DFT results

| formula | symmetry | case | functional | remark | result | measured |
|---|---|---|---|---|---|---|
| KSr₂AsCl₂ | P-6m2 | - | PET-MAD-S 1.6 (machine-learned potential) | - | Hill shear modulus 12.09 GPa; E_VRH 31.48 GPa; single-crystal elastic constant C11 42.82 GPa; single-crystal elastic constant C12 23.84 GPa; single-crystal elastic constant C13 12.52 GPa; single-crystal elastic constant C33 55.12 GPa | - |
| In3Sb | Pmm2 | -2.4% biaxial strain in the (100) plane | PBE | - | atomic volume 27.3 Å³ per atom | - |
| Sb2OS2 | - | sheet, +4.8% uniaxial strain in its plane, at right angles to a shortest lattice vector, other dimensions held | PBEsol | - | valence band maximum below the vacuum level 5.43 eV | - |
| Mg₃CdZn₂Se₆ | P3m1 | in the Mg₃CdZn₂S₆ lattice | r2SCAN | - | hole effective mass mh* harmonically averaged over directions 0.509 m₀ | - |
| ordered Hg₀.₅Zn₀.₅Se | P3m1 | - | SevenNet-l3i5 (machine-learned potential) | without LO-TO splitting | highest Γ-point phonon frequency 186 cm-1 | - |
| RuNiAl₃ | I4mm | - | SevenNet-l3i5 (machine-learned potential) | without LO-TO splitting | highest Γ-point phonon frequency 411 cm-1 | - |
| Co8Si3Ge | Pm | no spin | PBEsol | doubtful: it includes the strain energy of another functional's geometry | E − E(FM start) 1.93 meV per Co atom | - |
| HfZr3Se8 | R-3m | - | PBEsol | - | DOS within ~0.4 eV of EF 0.370 states/eV per atom | - |
| monoclinic barium bismuth oxide | C2/m | - | PBEsol | - | atomic volume 16.5 Å³ per atom | volume 16.42 Å³/atom (diffraction) |
| RuCo₂NiSi₈ | C2/m | -1% (010) biaxial strain | PBE | - | E_strain 2.128 meV atom⁻¹; average in-plane stress (tensile positive) -2.599 GPa | - |
| Ba₃CoGe₅O₁₄ | P321 | - | PBE+U | - | maximum spin magnetic moment on a single atom 2.740 μB | - |
| Ge7C | C2/m | - | GFN1-xTB (tight binding) | - | softest optical mode frequency at q = 0 (negative if unstable) 45.94 cm-1 | - |
| Ru2P | Fm-3m | - | r2SCAN | - | formation energy per atom -0.36 eV atom⁻¹ | - |
| SrZrNi₂Ga₂ | Imm2 | under an applied pressure of 0.5 GPa | r2SCAN | - | atomic volume 18.7 Å³ per atom | - |
| Sc₂V₂PtCu | P4/mmm | - | WC | - | DOS within ~0.2 eV of EF 0.935 states/eV per atom | - |
| wurtzite Si₀.₅Ge₀.₅ | P6₃mc | +2.4% biaxial strain parallel to (11-20), zero out-of-plane strain | PBEsol | without LO-TO splitting | highest Γ-point phonon frequency 392 cm-1 | Si0.5Ge0.5 (diamond-type random alloy, Fd-3m): highest zone-centre phonon 490 cm⁻¹ (film, 300 K, Raman scattering) |
| GeBi2Te4 | - | sheet | LDA | - | electron affinity (EA) 4.30 eV | - |
| boron monophosphide | P-6m2 | +2% biaxial strain parallel to (0001), zero out-of-plane strain | GFN1-xTB (tight binding) | doubtful | CBM effective mass 0.75 m₀ | unstrained BP (zincblende, F-43m): electron mass 0.67 m_e (300 K) |
| ThCr2Si2-type BaRu₂As₂ | I4/mmm | -1.5% (001) biaxial strain | PBE | - | lattice parameter a 4.132 angstrom; c-axis length 12.58 angstrom; crystal density 7.567 g/cm3; average distance from each atom to its closest neighbor 2.637 angstrom; shortest Ba–neighbor distance in the first coordination shell 3.467 angstrom; longest Ba bond length in the first coordination shell 4.423 angstrom | unstrained BaRu2As2 (ThCr2Si2-type tetragonal, I4/mmm): a = 4.152, c = 12.25 Å (300 K, powder XRD) |
| WSnS₄ | Imma | - | r2SCAN | - | formation energy per atom -0.51 eV atom⁻¹ | - |
| ordered GaTe₀.₁₂₅Se₀.₈₇₅ | P3m1 | - | optB88-vdW | - | CBM effective mass 0.09 m₀ | - |
| PtNiGeSi | P21 | +3% biaxial strain in the (100) plane, other dimensions held | PBEsol | - | DOS at the Fermi level 0.399 states/eV per atom; E_strain 22.39 meV atom⁻¹; average in-plane stress (tensile positive) 8.133 GPa | - |
| Al₃V₃N₈ | P-6 | - | PET-OMat-S (machine-learned potential) | - | single-crystal elastic constant C44 38.64 GPa; ν_VRH 0.373; polycrystalline P-wave velocity 8.280 km/s; transverse sound velocity vt of the polycrystalline aggregate 3.724 km/s; elastic Debye temperature θD 537.3 K | - |
| TiVO₄ | P-42₁m | - | LAK | - | DOS within ~0.4 eV of EF 0.363 states/eV per atom; spin polarization P close to the Fermi level 99.88 %; maximum spin magnetic moment on a single atom 1.035 μB | - |